{"compound": "Zn4S3Se", "space_group": "P3m1", "system": "+2% biaxial strain in the (0001) plane, other dimensions held", "method": "GLLB-SC", "calculated electronic band gap [eV]": 2.4}
{"compound": "Mo2SSe3", "space_group": "P2/m, #10", "method": "MACE-MPA-0+D3(BJ) (machine-learned potential)", "volume per atom [Å³/atom]": 20}
{"compound": "SnAu2Ag", "space_group": "Pmm2, #25", "system": "uniaxial [010] strain of +1.2%", "method": "PET-OMat-S (machine-learned potential)", "volume per atom [Å³/atom]": 20}
{"compound": "Cd2GeSiO6", "space_group": "R3, #146", "method": "DFT-PBE", "calculated minimum vertical band gap [eV]": 2.199}
{"compound": "chalcopyrite-type SnZnSb2", "method": "optB88-vdW", "remark": "without LO-TO splitting", "top zone-centre optical mode [cm-1]": 191}
{"compound": "Sn4MoS10", "space_group": "P-3m1, #164", "method": "DFT (LDA)", "electronic DOS in a window of about ±0.4 eV centered on the Fermi energy [states/eV per atom]": 0.231}
{"compound": "C54 TiSi2", "space_group": "Fddd, #70", "system": "uniaxial [100] strain of -1.5%", "method": "DFT-PBE", "volume per atom [Å³/atom]": 14, "measured": "unstrained TiSi2 (Fddd): volume 14.14 Å³/atom (diffraction)"}
{"compound": "MgTl3", "space_group": "P63/mmc, #194", "system": "uniaxial [11-20] strain of +3%", "method": "WC", "electronic DOS in a window of about ±0.2 eV centered on the Fermi energy [states/eV per atom]": 0.448}